First-principles data

Compound	Symmetry	System	Method	Remark	Result	measured
Al7Cu2Fe	P4/mnc	-	r2SCAN	-	volume 14 A^3/atom	volume = 14.92 Å³/atom (diffraction)
Li4Lu5Po6Te4	P-3m1	-	r2SCAN+rVV10	-	formation energy -1.2 eV atom⁻¹	-
inverse perovskite Ba3PbO	Pm-3m	-	PBE	-	magnetization M 0.0 μB/atom	-
NbZr	Pm-3m	-	r2SCAN	-	largest atomic magnetic moment 0.95 μB; μ_0M 0.00 T; magnitude of the spin polarisation P at the Fermi energy 0.0 %; ferromagnetic stabilization energy relative to the lowest competing magnetic order -20 meV per magnetic atom	-
Cl|Si4|H at +1.5% strain with 16×10¹² electrons per cm²	-	-	VASP (PBE, rigid bands)	-	bandgap Stark shift 16 meV; capacitance-equivalent thickness (CET) 1.62 nm	-
OsTi2	I4/mmm	(103) surface	PBE	-	WF 4.5 eV	-
H|Si4|CN at +1.5% strain with 8×10¹² electrons per cm²	-	-	our DFT code (LDA, rigid bands)	-	bandgap Stark shift -45 meV; gate voltage 1.02 V; capacitance-equivalent thickness (CET) 1.81 nm	-
KAs4O6F	C2/m	-	HSE06+D3	-	computed smallest direct band-gap energy E_g,dir 4.51 eV; density ρ 3.91 g/cm3; E_hull (compound itself excluded from the hull) 39 meV/atom	-
Ge grown at 600 °C and doped with Ga to 10^19.5 cm⁻³	-	-	VASP (PBEsol with hybrid band edges)	-	common logarithm of the number of holes per cubic centimeter 19.50; acceptor level E_A 0.00817 eV; μ − μ_sat -0.428 eV	-
Cu2Tl2SiS4	C2/c	-	HSE06	-	computed smallest direct band-gap energy E_g,dir 2.62 eV	-
ZnSrOSe	P6_3mc	face: (1 1 6)	a learned potential, on slabs that it relaxed and DFT didn't	-	weighted surface energy ⟨γ⟩ from the Wulff construction (slabs optimised with an ML potential, not with DFT) 0.76 J/m^2; fractional contribution of the dominant facet family to the Wulff surface area, using MLFF-relaxed rather than DFT-relaxed slabs 65 %; flatness of the Wulff construction from slabs optimized with a machine-learned interatomic potential and not with DFT 1; equilibrium crystal shape (ECS) elongation from MLFF-relaxed slabs without DFT relaxation 1.93; equilibrium morphology sphericity (slabs optimised by ML potential, not by DFT) 0.88; Wulff area fraction of {116} from slabs relaxed with a machine-learned potential and not with DFT 35 %	-
Al2Pt2Ba	I4/mmm	(001) surface	r2SCAN	-	WF 1.8 eV	-
Y4Ni4H	P1	no spin	r2SCAN	-	density ρ 6.01 g/cm3; cohesive energy 4.55 eV atom⁻¹; N(E_F) 0.573 per eV per atom	-
Eu2H3Br	P-3m1	-	r2SCAN	the magnetic order is undecided	magnetization M 2.3 μB/atom	-
SnMgI4	P-3m1	-	G0W0 with the Wannier-Mott model (from r2SCAN)	with the binding by the Wannier-Mott model	computed optical bandgap at the G0W0/BSE level 2.95 eV	-
HF with O=C(O)CC(F)(F)F at 175 °C and 15000 Pa	-	-	B3LYP-D3(BJ)	the pressure is the additive's, beside 1,000 Pa of HF	TS energy of the additive-assisted pathway on oxide 0.20 eV	-
AuBa2Ge	Pmma	(001) surface	PBE	-	surface formation energy 0.3 J/m^2	-
AgLaTe2	P-42_1m	-	r2SCAN+rVV10	-	volume 33 A^3/atom	-
BeO (beryllium oxide)	Pbam	-	r2SCAN+rVV10	-	magnetization M 0.0 μB/atom	-
Nb3B3C	Cmcm	-	r2SCAN	-	formation energy -0.8 eV atom⁻¹	-
Th2RuPtSb4	P-4m2	-	r2SCAN	the magnetic order is undecided	magnetization M 0.2 μB/atom	-
LuNaO2	C2/c	-	r2SCAN	-	volume 13 A^3/atom	-
Ca3PdSi	C2/m	interstitial H	r2SCAN	-	E_b of one added H atom 0.80 eV; volume change on inserting one H atom 0.1 Å3; change in total magnetization of the cell upon insertion of one H atom 0.00 μB	-
Li2WN2	P63/mmc	-	r2SCAN	-	computed band gap 0.9 eV	-
Ce8B4C5N3	Cm	-	r2SCAN+rVV10	-	volume 15 A^3/atom	-
Mo2Hg2O7	P2/c	-	r2SCAN	-	depth of the electron polaron state below the conduction band minimum 1.01 eV; self-trapping energy E_ST for electrons 0.33 eV; Mo-centered electron polaron level depth 1.01 eV	-
Ge in −1% strained Si(001) in the presence of Br (Δμ = −0.45 eV)	-	-	r2SCAN	-	surface energy σ 0.796 J/m^2; mean surface stress 0.0278 N/m; distance in Δμ to the closest phase boundary 0.59 eV; seg. energy -0.0295 eV	-
WS2, doped with 10^17.3 cm⁻³ Nb, grown at 900 °C with anion share 0	-	-	VASP (PBEsol with hybrid band edges)	an upper limit	common logarithm of the compensating charge per cubic centimetre 12	-
Sn2NiNd	Cmmm	-	r2SCAN	-	density ρ 8.00 g/cm3; E_hull (compound itself excluded from the hull) 32 meV/atom; N(E_F) 0.55 per eV per atom	-
CsRhPtPb2	C2/m	-	PBE	-	density ρ 9.14 g/cm3; cohesive energy 3.73 eV atom⁻¹; N(E_F) 0.29 per eV per atom	-
ZrHf2TlS6	P-62m	(0001) surface, a different cut	r2SCAN	-	surface formation energy 0.1 J/m^2	-
TaAuS2	P-6m2	-	PBE	-	density ρ 9.76 g/cm3; E_hull (compound itself excluded from the hull) 12 meV/atom; cohesive energy 5.11 eV atom⁻¹; N(E_F) 0.14 per eV per atom	-